[PBEsol] HfLi2K2Te4 (C222): volume per atom = 33 Å³/atom
[r2SCAN] Mo2H (I41/amd): volume per atom = 11 Å³/atom
[PET-MAD-S 1.6 (machine-learned potential)] Sr2CuO3 (distrontium cuprate) (Immm), [001] axis strained uniaxially by -1%: volume per atom = 14 Å³/atom [lab value: unstrained Sr2CuO3 (Immm): volume = 14.54 Å³/atom (diffraction)]
[OFR2] Ir7Ti (Fm-3m), -1% (001) biaxial strain: volume per atom = 14 Å³/atom
[r2SCAN+rVV10] CaLi4Sb2 (R-3m): volume per atom = 22 Å³/atom
[MACE-MPA-0 (machine-learned potential)] NiCaC2 (Amm2): volume per atom = 13 Å³/atom
[PET-OMat-S+D3(BJ) (machine-learned potential)] bismuthinite (bismuth(III) sulfide) (Pnma), [001] axis strained uniaxially by -1.6%: volume per atom = 24 Å³/atom [lab value: unstrained Bi2S3 (Pnma): volume = 24.91 Å³/atom (diffraction)]
[r2SCAN] SnPbSeTe (P21/m): volume per atom = 31 Å³/atom
[PBEsol] chalcopyrite zinc silicon arsenide (I-42d), pressure: 3 GPa: volume per atom = 21 Å³/atom
[HSE06+D3] As2Se3 (arsenic selenide) (R-3m), +2.4% (0001) biaxial strain: volume per atom = 23 Å³/atom [lab value: unstrained As2Se3 (P21/c): volume = 25.93 Å³/atom (diffraction)]
[r2SCAN] rhombohedral LaGaO3 (R-3c), +1.2% biaxial strain in the (0001) plane: volume per atom = 12 Å³/atom [lab value: unstrained LaGaO3 (R-3c): volume = 11.91 Å³/atom (diffraction)]
[HSE06] AlLuMgO4 (Imma): volume per atom = 12 Å³/atom
[r2SCAN] GaB3N4 (P-43m): volume per atom = 7 Å³/atom
[HSE06] Nb2BC (Amm2): volume per atom = 11 Å³/atom
[OFR2] LiMg (P-6m2): volume per atom = 21 Å³/atom
[r2SCAN] LuInO3 (Imma): volume per atom = 13 Å³/atom
[r2SCAN] GaMgCr8 (P-1): volume per atom = 12 Å³/atom
[MACE-MPA-0 (machine-learned potential)] CsCl-type cobalt aluminide: volume per atom = 12 Å³/atom
[HISS] Zr3MgN (Pmmm): volume per atom = 19 Å³/atom
[r2SCAN+D4] BaSiP2O8 (C2/m): volume per atom = 12 Å³/atom
[optPBE-vdW] In3GaAl2N6 (P3m1), +2.4% biaxial strain in the (0001) plane: volume per atom = 14 Å³/atom
[GFN1-xTB (tight binding)] SnGe6Si (I-4), +2% biaxial strain in the (001) plane: volume per atom = 25 Å³/atom
[r2SCAN] CuAgBa2Sb2 (P-6m2): volume per atom = 31 Å³/atom
[MACE-MPA-0 (machine-learned potential)] Mg3InGaO6 (R3m): volume per atom = 12 Å³/atom